zirconium arsenide (Zr2As) (space group I4/mmm), in the unit cell of Ti2As | PET-OMat-S (machine-learned potential) (remark: without LO-TO splitting) | ω_max(Γ) 338 cm-1
Sr2CdO3 (space group Imm2), +2.4% biaxial strain in the (001) plane, other dimensions held | HSE06 hybrid DFT (remark: doubtful: the cells may differ in a second way, such as a distortion that only some of them made, so their differences needn't come from the stated change; without LO-TO splitting) | ω_max(Γ) 452 cm-1
hafnium gallium nitride (Hf2GaN) (space group P63/mmc) | DFT (PBEsol) (remark: without LO-TO splitting) | ω_max(Γ) 549 cm-1
gold copper tin antimonide (Au2Cu2SnSb) (space group I4mm), (001) biaxial strain, ε∥ = +2%, ε⊥ = 0 | MACE-MPA-0 (machine-learned potential) (remark: without LO-TO splitting) | ω_max(Γ) 145 cm-1
Cu2CdSiS4 (space group I-42m) | DFT (PBEsol) (remark: without LO-TO splitting) | ω_max(Γ) 501 cm-1
Ti6IrPd intermetallic (space group I4/mmm) | PET-OMat-S (machine-learned potential) (remark: without LO-TO splitting) | ω_max(Γ) 275 cm-1
B2 RuAl, +1.5% shear deformation between [001] and [110] | optB88-vdW (remark: without LO-TO splitting) | ω_max(Γ) 305 cm-1
lithium bismuth fluoride (LiBiF6) (space group P312) | r2SCAN meta-GGA (remark: without LO-TO splitting) | ω_max(Γ) 556 cm-1
Rh2Ni3 intermetallic (space group I4/mmm) | r2SCAN meta-GGA (remark: without LO-TO splitting) | ω_max(Γ) 265 cm-1
cobalt gallium germanide (Co2GaGe) (space group Fm-3m) | MACE-MPA-0 (machine-learned potential) (remark: without LO-TO splitting) | ω_max(Γ) 209 cm-1
Mn4Zn3GaPb4 (space group Amm2) | PET-OMat-S (machine-learned potential) (remark: not the ground state; without LO-TO splitting) | ω_max(Γ) 219 cm-1
wurtzite GaAs, (11-20) plane strained biaxially by +3% | DFT (PBEsol) (remark: without LO-TO splitting) | ω_max(Γ) 257 cm-1 [experiment: GaAs (P63mc): highest zone-centre phonon 267 cm⁻¹ (nanostructure, Raman scattering at room temperature)]
ordered CdS0.2Se0.8 (space group I-4m2) | Stillinger-Weber (force field) (remark: without LO-TO splitting) | ω_max(Γ) 366 cm-1
AlTe (space group P-3m1) | r2SCAN+D3(BJ) (remark: without LO-TO splitting) | ω_max(Γ) 444 cm-1
Mo2SSeTe2 (space group R3m), (0001) plane strained biaxially by +2.4% | r2SCAN+rVV10 (remark: without LO-TO splitting) | ω_max(Γ) 399 cm-1
MnIrCo4 intermetallic (space group F-43m) | SevenNet-l3i5 (machine-learned potential) (remark: without LO-TO splitting) | ω_max(Γ) 485 cm-1
ordered Cs0.5Rb1.5Se (space group P-4m2) | HSEsol (remark: without LO-TO splitting) | ω_max(Γ) 110 cm-1
InScCu2O2Te2 (space group P4mm), under 15 GPa | HSEsol (remark: without LO-TO splitting) | ω_max(Γ) 588 cm-1
zinc nitride (ZnN6) (space group C2), (001) biaxial strain, ε∥ = -2.4%, ε⊥ = 0 | r2SCAN meta-GGA (remark: without LO-TO splitting) | ω_max(Γ) 2239 cm-1
SrCO3 (space group R3m), uniaxially strained by +1% along [1-100] | r2SCAN meta-GGA (remark: without LO-TO splitting) | ω_max(Γ) 1439 cm-1 [experiment: unstrained SrCO3 (Pnma): highest zone-centre phonon 1546 cm⁻¹ (298 K, Raman spectroscopy)]
SrSi2-type BaSi2 | PET-OMat-S (machine-learned potential) (remark: without LO-TO splitting) | ω_max(Γ) 329 cm-1 [experiment: BaSi2 (orthorhombic, Pnma): highest zone-centre phonon 486 cm⁻¹ (film, Raman microscopy)]
LaTaPO (space group P4/nmm) | DFT (PBEsol) (remark: without LO-TO splitting) | ω_max(Γ) 452 cm-1
SrNiZn2 intermetallic (space group R3m) | HSE06 hybrid DFT (remark: without LO-TO splitting) | ω_max(Γ) 218 cm-1
CuAg3 intermetallic (space group P-6m2) | DFT (PBEsol) (remark: without LO-TO splitting) | ω_max(Γ) 209 cm-1
Cd2Ga2S5 (space group P-3m1), on the lattice of Mg2Ga2S5 | PET-OMAD-S+D3(BJ) (machine-learned potential) (remark: without LO-TO splitting) | ω_max(Γ) 463 cm-1
Ti8CN (space group Fm-3m) | SevenNet-l3i5 (machine-learned potential) (remark: without LO-TO splitting) | ω_max(Γ) 513 cm-1
Sr2RuGa intermetallic (space group R3m), under 4.5 GPa | PET-OMAD-S (machine-learned potential) (remark: without LO-TO splitting) | ω_max(Γ) 282 cm-1
calcium zirconium tin nitride (Ca2ZrSnN4) (space group P2/m), under 2 GPa | DFT (PBEsol) (remark: without LO-TO splitting) | ω_max(Γ) 615 cm-1
ZrSHCl (space group R3m), uniaxially strained by -2.4% along [1-100] | rVV10 (remark: without LO-TO splitting) | ω_max(Γ) 1380 cm-1
MoAgPt (space group I4mm) | DFT (PBEsol) (remark: without LO-TO splitting) | ω_max(Γ) 225 cm-1
rubidium gold chloride (Rb2AuCl) (space group Cmcm), +2.4% uniaxial deformation along [010], cell otherwise fixed | r2SCAN meta-GGA (remark: without LO-TO splitting) | ω_max(Γ) 137 cm-1
VSe2 (space group Pbca) | DFT (PBEsol) (remark: without LO-TO splitting) | ω_max(Γ) 266 cm-1